Calculated properties

crystal  symmetry  case  functional  remark  result  expt.
Al1 Ga1 In2 P4  Pm, #6  -  GFN1-xTB (tight binding)  -  volume 23.8 A^3/atom  -
Al4SnO8  C2/m  -  DFT (PBEsol)  -  a 11.67 Å; b-axis length 3.008 Å; cell length c 9.379 Å  -
Hf1 O8 Sn3  C222, #21  O-site N (NO) (site 3 of 3), with 4.17% nitrogen  DFT-LDA  -  total spin magnetic moment of the cell 1 μB; max. atomic spin moment ms 0.566 μB  -
Bi2 Mn1 Te4  R-3m, #166  freestanding sheet, 2 monolayers  PBE+D3(BJ)  -  electron band mass 0.65 m_0  -
SnGeSeTe  Pm  -  rev-vdW-DF2  -  volume 27.8 A^3/atom  -
C54 TiSi2  Fddd  Mo substituting for Ti, 1 in 12  DFT (PBE)  -  a 4.794 Å; b-axis length 8.248 Å; cell length c 8.552 Å; average of the 10 shortest interatomic distances from the doping site 2.681 Å; volume change per atom -0.498 %  -
C  -  Li substituting for C in a sheet, 3.12% Li  r2SCAN meta-GGA  doubtful  CBM depth below vacuum 3.02 eV  -
In1 N4 Sc2 Y1  I4/mmm, #139  (100) surface plane, 4.6-Å-thick slab  HSEsol  -  CBM depth below vacuum 2.00 eV  -
cadmium aluminum oxide  I4₁/amd, #141  Cd-site In (InCd), substitution level 1/4  HSE06 hybrid DFT  doubtful  total spin magnetic moment of the cell 0.499 μB; max. atomic spin moment ms 0.144 μB  -
beta-NaFeO2-type magnesium silicon nitride  -  (010) surface plane, 6.5-Å-thick slab  DFT (PBE)  -  mean nearest-neighbour distance 1.781 Å; slab thickness between the outermost nuclei 5.295 Å; minimum distance between any two atoms 1.649 Å  -
barium manganese arsenide  I4/mmm, #139  -  DFT (PBE)  -  max. atomic spin moment ms 3.688 μB  ordered moment = 3.88 μB (tetragonal ThCr2Si2-type, for Mn, 10 K, neutron powder diffraction)
Cr2 Ge1 Si1 Te6  R3, #146  freestanding sheet, 3 monolayers  r2SCAN+rVV10  -  max. atomic spin moment ms 3.138 μB  -
S1 Se5 Ta1 Y1  Pm, #6  -  DFT-LDA  -  calculated band-gap energy 0.00 eV  -
kesterite-type copper zinc tin sulfide  -  Sn-site Nb (NbSn), substitution level 1/4  PW91  doubtful: it includes the strain energy of another functional's geometry  ΔE_sub -0.57 eV  -
Al1 Ga1 I6 O18  P3, #143  -  r2SCAN meta-GGA  -  density 5.050 g/cm^3; mean nearest-neighbour distance 1.824 Å; a 9.062 Å; cell length c 5.299 Å; average distance from Al to its 6 nearest neighbors 1.905 Å; average distance from Ga to its 6 nearest neighbors 1.975 Å  -
Ag1 Cu1 In2 S4  Ama2, #40  -  HSE06 hybrid DFT  doubtful: it includes the strain energy of another functional's geometry  ΔH_mix relative to AgInS₂ (Ama2) and CuInS₂ (Ama2) 16.84 meV/atom  -
Nb1 O5 Ta1  C2/m, #12  neutral Nb vacancy (VNb), periodic cell with 28 atoms  DFT (PBE)  -  greatest distance moved by any host atom 3.087 Å  -
LaNiGa2  Cmmm  (100) surface, 4.3 Å film  r2SCAN meta-GGA  -  density of states N(E) averaged over approximately EF ± 0.2 eV 0.972 states/eV per atom  -
ordered Si₀.₅Sn₀.₅  P3m1, #156  neutral Si vacancy (VSi) (site 2 of 3), periodic cell with 24 atoms  DFT (PBEsol)  -  mean radial displacement of the defect's first coordination shell (positive outward) -0.324 Å; greatest distance moved by any host atom 0.539 Å  -
O4 Ta1 V1  I4₁md, #109  -  RPBE  -  net spin moment 0.33 μB/atom  -
ordered Mg₀.₂Zn₀.₈O  R3m, #160  neutral O vacancy (VO) (site 1 of 5), relative to the pure elements, supercell of 30 atoms  MACE-MPA-0 (machine-learned potential)  -  energy of formation 5.85 eV  -
Lu2 O3 S3 Y2  C2, #5  -  DFT (PBE)  doubtful  orientationally averaged effective hole mass (harmonic average) 1.115 m_0  -
magnesium telluride  -  (110)-oriented film, thickness ≈ 12 Å, Se substituted for the outermost Te  DFT (PBEsol)  -  CBM depth below vacuum 4.02 eV  -
ordered Hf₀.₅Ti₀.₅O₂  I4₁/a, #88  -  SevenNet-l3i5 (machine-learned potential)  doubtful: the cell and its end members may not have kept one structure  ΔH_mix relative to HfO₂ (P42/nmc) and TiO₂ (P42/nmc) -56.44 meV/atom  -